Pt3In (Pm-3m), on the lattice of Ag3In | AM05 | density of states within about 0.2 eV of the Fermi level: 0.861 states/eV per atom | mean Fermi velocity: 3.519 10⁵ m/s
rhombohedral aluminium trifluoride, under biaxial strain of -3% in the (0001) plane | GLLB-SC | calculated smallest direct gap: 13.69 eV; vs observed: unstrained AlF3 (R-3c): band gap 11.0 eV (approximate value)
C1 Hf1 N2 Zr2 (P-3m1, no. 164) | r2SCAN (remark: without LO-TO splitting) | highest zone-center phonon frequency: 596 cm-1
stishovite (silicon(IV) oxide) (P4₂/mnm, no. 136) | HSE06@PBE | calculated smallest direct gap: 7.537 eV; vs observed: optical gap 8.75 eV (single crystal, 290 K, optical absorption threshold)